{"compound": "V3CN", "space_group": "Fddd", "method": "r²SCAN", "average volume per atom [Å^3/atom]": 10.0}
{"compound": "GeF2", "space_group": "#19", "method": "r2SCAN+D4", "average volume per atom [Å^3/atom]": 15.6, "experiment": "volume 16.73 Å³/atom (diffraction)"}